crystal & symmetry & case & functional & remark & result & experiment \\
\hline
F2 O6 Sc1 Se2 Y1 & Pm & - & DSH & - & theoretical lowest direct bandgap 7.229 eV & - \\
Ca1 Ge1 Mg1 & F-43m & - & PBEsol+D3 & doubtful & reciprocal of the direction-averaged inverse hole effective mass 1.060 m_e & - \\
epsilon-tricobalt nitride & - & -1.5% biaxial strain in the (11-20) plane & PBEsol & - & magnetic moment per atom 0.6 μ_B/atom & - \\
InGa3N4 & Pmm2 & - & AM05 & doubtful: the k-mesh, or the interpolation on it, may be too coarse & mean high-frequency relative permittivity 7.098 & - \\
Cs4 Ga1 I5 & I4 & - & PET-MAD-S 1.6 (machine-learned potential) & - & enthalpy of formation -1.6 eV per atom & - \\
Gd2 Ge1 Ni2 Si1 & P-6m2 & - & PBEsol & - & softest optical mode frequency at q = 0 (negative if unstable) 76.68 cm⁻¹ & - \\
Al2 As3 P1 Sr3 & C2 & - & PBEsol & - & enthalpy of formation -1.0 eV per atom & - \\
KHg2InSe4 & I222 & +3% shear strain between [100] and [010] & PBEsol & - & total energy per atom referenced to zero strain 1.131 meV atom⁻¹; τ 0.402 GPa & - \\
Ba1 Cu2 N1 Si2 & I4/mmm & - & MACE-MPA-0 (machine-learned potential) & - & elastic stiffness constant C44 43.03 GPa; Poisson's ratio (Voigt–Reuss–Hill average) 0.279; longitudinal wave speed c_L in a polycrystal 5.021 km s⁻¹; polycrystalline transverse sound velocity 2.780 km s⁻¹; elastic Debye temperature θ_D 357.9 K & - \\
Cs2 Pb1 Se4 Zn2 & C2/m & - & r2SCAN & - & theoretical lowest direct bandgap 1.947 eV & - \\
In2TlAl2Sb5 & Imm2 & at 6 GPa & r2SCAN0 & - & theoretical energy band gap 1.9 eV & - \\
Br2 I2 Mo1 O1 & C2/m & +1.5% biaxial strain in the (001) plane, other dimensions held & HSE06 & - & near-Fermi-level density of states (DOS, window half-width ≈ 0.2 eV) 0.104 states/eV per atom & - \\
Zr3PtAl3Ge2 & P-62m & - & r2SCAN & - & near-Fermi-level density of states (DOS, window half-width ≈ 0.2 eV) 0.695 states/eV per atom & - \\
Ca6 Hf1 Se8 & Fm-3m & - & PBEsol & - & reciprocal of the direction-averaged inverse hole effective mass 0.456 m_e; G_H 30.19 GPa; Hill-averaged Young's modulus 74.25 GPa; elastic stiffness constant C11 101.7 GPa; elastic stiffness constant C12 17.80 GPa; elastic stiffness constant C44 24.18 GPa & - \\
Cd1 Ge1 K2 Se4 & I-42m & - & PBEsol & - & mean atomic volume 27 Å3/atom & - \\
Al9 Sr1 Y2 & R-3m & - & LDA & - & enthalpy of formation -0.4 eV per atom & - \\
B2 RuAl & Pm-3m & -1% biaxial strain in the (110) plane & PBEsol & - & near-Fermi-level density of states (DOS, window half-width ≈ 0.2 eV) 0.763 states/eV per atom; avg. Fermi velocity v_F 5.744 10⁵ m/s; isotropically averaged Drude plasma energy 7.964 eV; direction-averaged resistivity scaling figure of merit (ρ_0λ) 5.483 10⁻¹⁶ Ω m²; total energy per atom referenced to zero strain 3.586 meV atom⁻¹; average of the two in-plane principal stresses (tension taken as positive) -4.481 GPa & - \\
yttrium indate & Pnma & - & SevenNet-0 (machine-learned potential) & - & elastic Debye temperature θ_D 407.2 K & - \\
Pt1 Ru2 Ti1 & P4/mmm & - & HSE06 & - & elastic Debye temperature θ_D 465.9 K & - \\
Al1 Ga2 N3 & Imm2 & +2% biaxial strain in the (001) plane & r2SCAN & - & total energy per atom referenced to zero strain 7.215 meV atom⁻¹; average of the two in-plane principal stresses (tension taken as positive) 5.201 GPa & - \\
Al1 In2 Y3 & P4/mmm & - & rev-vdW-DF2 & - & theoretical energy band gap 0.0 eV & - \\
bismuth oxyselenide & I4/mmm & - & AM05 & - & mean atomic volume 18 Å3/atom & volume = 18.49 Å³/atom (diffraction) \\
silver zinc phosphate & I-4 & +1.6% biaxial strain in the (001) plane & PBEsol & - & mean atomic volume 14 Å3/atom & unstrained AgZnPO4 (P21/c): volume = 14.08 Å³/atom (296 K, diffraction) \\
Pt1 S2 Se2 Zr1 & C2/m & - & HSE06 & - & theoretical energy band gap 0.9 eV & - \\